We ran PBEsol on PbSnTe2 [Pmmn] and found that its calculated smallest direct gap is 0.174 eV.

When Rb₂KInBr₄ [No. 10] (+2% strain applied along the [001] axis) is calculated with sX-LDA, the calculated smallest direct gap is 3.530 eV.

We ran HSE06 on Cs4AuCuAs2 [C2/m] (at 2 GPa) and found that its calculated smallest direct gap is 1.610 eV.

When Al₂BP₃ [No. 156] is calculated with HSE06, the calculated smallest direct gap is 2.107 eV.

When Zn₈SeTe₇ [No. 156] (-1% isotropic strain within the (101̄0) plane) is calculated with DD-r2SCANH, the calculated smallest direct gap is 1.895 eV.

When Al₃As₂Sb [No. 119] (-4.5% isotropic strain within the (001) plane) is calculated with HSE06, the calculated smallest direct gap is 1.934 eV.

We ran r²SCAN on BeHgCdSe₃ [No. 44] and found that its calculated smallest direct gap is 0.850 eV.

When 2H-SnS2 [P-3m1] (+1.6% biaxial strain in the (10-10) plane, other dimensions held) is calculated with r2SCAN+D3(BJ), the calculated smallest direct gap is 2.200 eV. Experimentally, unstrained SnS2 (P-3m1) has a smallest direct gap of 2.88 eV (optical measurement).